Calculated properties

According to r2SCAN meta-GGA, α-NaFeO2-type SrHfN<sub>2</sub> (space group R-3m, #166) (-2% equibiaxial strain in (0001)) has a strain perpendicular to the (0001) plane of 0.800 %.

According to RPA@r²SCAN, Al<sub>2</sub>BiSbO<sub>8</sub> (space group Cmmm, #65) has an E<sub>f</sub> of -2.11 eV atom⁻¹.

At the AM05 level, NiCuAg<sub>3</sub> (space group Cm, #8) shows a V/N of 14.3 Å^3/atom.

At the SevenNet-0 (machine-learned potential) level, Ta<sub>6</sub>Zn<sub>2</sub>GaAl<sub>3</sub> (space group C2, #5) shows an E<sub>f</sub> of -0.17 eV atom⁻¹.

According to BEEF-vdW, Sc<sub>4</sub>In<sub>2</sub>AlN<sub>7</sub> (space group R3m, #160) has a calculated E<sub>g</sub> of 1.06 eV.

According to DFT (PBEsol), PtAu5 (space group C2/m) (at 8 GPa) has a density of states N(E) averaged over approximately E<sub>F</sub> ± 0.2 eV of 0.346 states/eV per atom.

According to r2SCAN meta-GGA, SrZrO<sub>2</sub>Se (space group P4mm, #99) (remark: without LO-TO splitting) has a top zone-centre optical mode of 483 cm-1.

At the DFT-LDA level, Ag3Cd2BiO6 (space group C2/m) (-2% biaxial strain in the (010) plane) shows a V/N of 15.1 Å^3/atom.

At the DFT (PBEsol) level, CsSnH<sub>2</sub>Br (space group Cm, #8) shows a calculated E<sub>g</sub> of 1.47 eV.

According to SOGGA, LuTi2InC (space group P4/mmm) (on the lattice of ScTi2InC) has a lowest zone-center optical phonon frequency (negative if imaginary) of 119.5 cm-1.

According to MACE-MPA-0 (machine-learned potential), TaNb<sub>4</sub> (space group R-3m, #166) (in the unit cell of TaMo<sub>4</sub>) has a lowest zone-center optical phonon frequency (negative if imaginary) of 154.8 cm-1.

Experimentally, unstrained Cu2ZnSiS4 (wurtz-stannite, Pmn21) has a smallest direct gap of 3.32 eV (300 K). At the DD-RSH-CAM level, wurtzite-stannite Cu<sub>2</sub>ZnSiS<sub>4</sub> (+1.5% (001) biaxial strain, out-of-plane dimension fixed) shows a calculated E<sub>g</sub>^dir of 3.182 eV.

According to r²SCAN+rVV10, Hf<sub>2</sub>CSn (space group R3m, #160) has a density of states N(E) averaged over approximately E<sub>F</sub> ± 0.2 eV of 0.330 states/eV per atom and a mean Fermi speed of 6.756 10⁵ m/s.

At the DFT (PBEsol) level, PbMoF<sub>6</sub> (space group R-3, #148) shows a density of states N(E) averaged over approximately E<sub>F</sub> ± 0.2 eV of 0.962 states/eV per atom, a near-E<sub>F</sub> spin polarization of 100 % and a max. atomic spin moment m<sub>s</sub> of 1.233 μ_B.

At the PBEsol+DMFT level, Ir<sub>2</sub>RhAl<sub>3</sub> (space group Cmmm, #65) shows a largest long-lived d-shell local moment in the paramagnetic state of 0.067 μ_B, an instantaneous d-shell moment (maximum over sites) of 1.118 μ_B and a quasiparticle mass renormalisation of 1.043.

At the DFT (PBEsol) level, Zn<sub>4</sub>CdS<sub>5</sub> (space group I-4m2, #119) shows a second-order elastic constant C<sub>13</sub> of 63.01 GPa, a second-order elastic constant C<sub>33</sub> of 101.6 GPa, a second-order elastic constant C<sub>44</sub> of 40.70 GPa, a VRH Poisson's ratio of 0.324, an aggregate compressional wave velocity V<sub>P</sub> of 5.114 km s⁻¹ and a transverse acoustic velocity v<sub>T</sub> in polycrystalline form of 2.609 km s⁻¹.

At the DFT (PBEsol) level, RbHgScF6 (space group P312) (remark: without LO-TO splitting) shows a top zone-centre optical mode of 470 cm-1.

According to DFT (PBEsol), TiZn<sub>2</sub>Ga (space group P4/mmm, #123) has an elastic-constant Debye temperature T<sub>D</sub> of 443.9 K.

According to DFT (PBEsol), YCuAl (space group C2/m, #12) has a bulk resistivity at room temperature of 34.5 μΩ·cm.

According to HSE06 hybrid DFT, Y2NiAg (space group Amm2) (+2.25% shear strain between [001] and [100]) has a lowest zone-center optical phonon frequency (negative if imaginary) of 86.92 cm-1.

At the r²SCAN+rVV10 level, Ba<sub>3</sub>PdO<sub>4</sub> (space group I4/mmm, #139) (remark: doubtful) shows a directional harmonic mean hole mass ⟨1/m<sub>h</sub>*⟩⁻¹ of 1.962 m₀.

Experiment gives unstrained SiP (Cmc21) a band gap of 1.71 eV. At the HSE06+D3(BJ) level, SiP (space group R3m, #160) (uniaxial ε_[1-100] = +3%, ε<sub>⊥</sub> = 0) shows a calculated E<sub>g</sub>^dir of 2.322 eV.

At the DFT (PBEsol) level, Li2CdSiTe4 (space group I-42m) shows an E<sub>f</sub> of -0.48 eV atom⁻¹.

At the rVV10 level, HfSSe (space group P-3m1) shows a lowest zone-center optical phonon frequency (negative if imaginary) of 21.80 cm-1.

At the PET-MAD-S 1.6 (machine-learned potential) level, TaVN (space group P-3m1, #164) shows a compression modulus of 242 GPa.

At the DFT (PBEsol) level, NaCa2SbO (space group P4/mmm) shows a lowest zone-center optical phonon frequency (negative if imaginary) of 121.6 cm-1.

Experiment gives Sc2Se3 (Fddd) a band gap of 2.13 eV. According to r²SCANh, Sc<sub>2</sub>Se<sub>3</sub> (space group C2/m, #12) has a calculated E<sub>g</sub> of 1.64 eV.

At the MGGAC level, RbBaSb (space group F-43m, #216) shows a calculated E<sub>g</sub>^dir of 1.749 eV.

At the HSE06 hybrid DFT level, NaLa<sub>2</sub>NbO<sub>6</sub> (space group R3, #146) shows a compression modulus of 67 GPa.

At the vdW-DF2 level, Ga<sub>4</sub>TeS<sub>3</sub> (space group P3m1, #156) shows a V/N of 26.9 Å^3/atom.

According to r2SCAN meta-GGA, Zn2InPN4 (space group I-4) has a CBM effective mass of 0.26 m₀.

Experimentally, unstrained Cu3AsS4 (Pmn21) has a band gap of 1.24 eV. According to DFT (PBEsol), Cu<sub>3</sub>AsS<sub>4</sub> (space group P-43m, #215) (uniaxial [110] strain of -2%) has a calculated E<sub>g</sub> of 0.00 eV.